First-principles data

Crystal & Space group & Case & Theory & Result & measured \\
\hline
CdYNaF$_{6}$ & P3, no. 143 & - & r2SCAN+rVV10 & electron effective mass for density of states calculations 0.59 mₑ; minimum directional electron effective mass 0.54 mₑ; largest principal value of the conduction-band effective mass tensor 0.63 mₑ; splitting between the lowest and next conduction bands at the conduction band minimum 3.19 eV; m*$_{DOS}$,h 20.70 mₑ; lowest hole effective mass in any crystal direction 5.28 mₑ & - \\
Sn$_{2}$MgCaO$_{6}$ & R3, no. 146 & - & DD-r2SCANH with spin-orbit coupling & E$_{g}$^dir − E$_{g}$ (DD-r2SCANH) 0.18 eV & - \\
LaPtGe2 & Immm & (105) surface & r2SCAN meta-GGA & surface energy σ 0.93 J m⁻² & - \\
TcCuO$_{4}$(1 0 0) surface & I$\bar{4}$, no. 82 & - & r2SCAN+rVV10 & ionization potential 6.71 eV & - \\
Pd$_{2}$SrGe$_{2}$(0 0 1) surface & I4/mmm, no. 139 & - & r2SCAN+rVV10 & surface energy σ 1.19 J m⁻² & - \\
CaSnB$_{2}$O$_{6}$ & R$\bar{3}$, no. 148 & - & r2SCAN meta-GGA & density 4.17 g/cm^3; energy relative to competing phases -16 meV atom⁻¹; cohesive energy 6.11 eV per atom & density = 4.22 g/cm³ (nordenskioldine, dolomite type, calculated from cell, X-ray) \\
ZnMgCl$_{4}$ & I$\bar{4}$, no. 82 & - & a hybrid's calculation of manganese's light (HSE06 ΔSCF on r2SCAN+U's structure, scaled to measurement) & Mn²⁺ emission energy 2.28 eV & - \\
KCa2PdH5 & I4/mcm & - & r2SCAN meta-GGA & formation energy from the elements -0.53 eV per atom & - \\